Computed values

DFT-r2SCAN predicts that In3Ni2 in P-3m1 has a ΔEf of -0.22 eV atom⁻¹. As measured, In3Ni2 (P-3m1) has a formation enthalpy of -104 kJ/mol (at 298 K). BEEF-vdW predicts that In2GeI4 in C2/m has an orientationally averaged effective hole mass (harmonic average) of 0.380 m_0. DFT-r2SCAN predicts that PbGeSi4 in Imm2 (remark: doubtful: the gap is so narrow that the bands may be inverted) has an electron effective mass m* of 0.27 m_0. AM05 predicts that TiAs in P-6m2 (-1% biaxial strain in the (0001) plane) has a mean atomic volume of 16.7 Å³ per atom. DFT-HSE06 predicts that RuInKH6 in P312 (remark: doubtful) has an orientationally averaged effective hole mass (harmonic average) of 4.647 m_0. DFT (LDA) predicts that PbSi4C in Imm2 (-3.6% uniaxial strain parallel to [010]) has a mean atomic volume of 18.4 Å³ per atom. HSE06+D3(BJ) predicts that Ta6Te3S in Amm2 (-3% uniaxial strain along [010], other dimensions held) (remark: doubtful) has an energy difference ΔE with respect to the unstrained lattice of 17.34 meV/atom. SevenNet-0 (machine-learned potential) predicts that AgGa2SbTe2 in I-4m2 has a stiffness matrix element C44 of 15.69 GPa, a VRH Poisson's ratio of 0.347, a polycrystalline longitudinal sound velocity of 3.158 km/s, a transverse wave speed cT in a polycrystalline solid of 1.528 km/s and a ΘD (elastic) of 162.3 K. DFT-HSE06 gives NaNO3 in R-3c (fixed AgNO3 cell) a theoretical bandgap energy of 5.15 eV. HSE06+D3 gives GaSBr in C2/m (fixed AlSBr cell) a mean distance to the closest neighbouring atom of 2.287 Å and an average Ga-site bond length (4 nearest neighbors) of 2.316 Å. DFT-HSE06 gives ordered Cd0.75Zn0.25S0.5Te0.5 in P3m1 (at p = 3 GPa) a theoretical direct band gap of 1.013 eV. DFT (LDA) predicts that ordered ZnSn0.5Si0.5N2 in I-4 (under biaxial strain of -2% in the (001) plane) has a mean atomic volume of 11.2 Å³ per atom. DFT-HSE06 predicts that CdAl in P-3m1 (2/2 SL) (remark: doubtful: differences from other cells or methods may come from unequal k-meshes, smearings or other settings) has an electronic density of states near the Fermi level (within about 0.4 eV) of 0.301 states/eV per atom. DFT-HSE06 gives Cu5Ag in P4/mmm (+1.5% strain along the [110] axis, no transverse cell relaxation) a lowest zone-centre optic mode frequency (negative when imaginary) of 69.24 cm⁻¹. DD-r2SCANH gives BiRuZrLi in F-43m (fixed LiZrRuSb cell) a theoretical bandgap energy of 1.43 eV. HSE03 gives FeBa2O2F2 in I4/mmm (fixed Sr2FeO2F2 cell) (remark: without LO-TO splitting) a highest Γ-point phonon frequency of 464 cm⁻¹. DFT-r2SCAN predicts that ordered Ca2Mg0.5Cd0.5Pd2 in C2/m has a mean atomic volume of 22.6 Å³ per atom. DFT-HSE06 gives NiK4Sb2S8 in P-1 (remark: without LO-TO splitting) a highest Γ-point phonon frequency of 421 cm⁻¹. DFT-HSE06 gives CsHI2 in I4/mcm a theoretical bandgap energy of 4.80 eV. BEEF-vdW gives Sc4As3S in Cmmm a ΔEf of -1.50 eV atom⁻¹. TPSS predicts that ScBr2I in P63/mmc has a theoretical bandgap energy of 0.00 eV. HISS gives Ta2AgLiSe6 in R3 a theoretical direct band gap of 1.622 eV. r2SCAN+D3(BJ) gives NaLiMgCl4 in P2/m a mean electronic dielectric constant ε∞ of 2.597 and a directionally averaged long-wavelength refractive index of 1.611. DFT-PBEsol predicts that orthorhombic LaYO3 in Pnma has a static k value of 42.3. Measurements on LaYO3 (Pnma) find a static permittivity of 29 (film, La2O3 and Y2O3 combined 1:1). DFT-PBEsol predicts that YLaNa2Te4 in P2/m (remark: doubtful) has a static k value of 15.7. DFT-r2SCAN gives LiNiRhSc in F-43m a ΔEf of -0.42 eV atom⁻¹. DFT (LDA) gives CaSrNBr in R-3m a mean atomic volume of 21.0 Å³ per atom. DFT-PBEsol gives AlNb4C2P in P-6m2 a ρ(300 K) of 21.1 μΩ-cm. OFR2 gives AlB2 in P6/mmm (+1% uniaxial strain parallel to [0001]) a mean atomic volume of 8.6 Å³ per atom. r2SCAN+SOC gives BaSrMo2O8 in Pm (+1.6% biaxial strain in the (100) plane, other dimensions held) an energy difference ΔE with respect to the unstrained lattice of 2.771 meV/atom and an average in-plane normal stress (+ tensile, − compressive) of 1.629 GPa. DFT-PBEsol predicts that In4Sc3Lu in I4/mmm has a polycrystalline longitudinal sound velocity of 4.069 km/s, a transverse wave speed cT in a polycrystalline solid of 2.228 km/s and a ΘD (elastic) of 263.3 K. PET-OMat-S (machine-learned potential) gives NbCa3N3 in Cmcm a ΔEf of -1.04 eV atom⁻¹.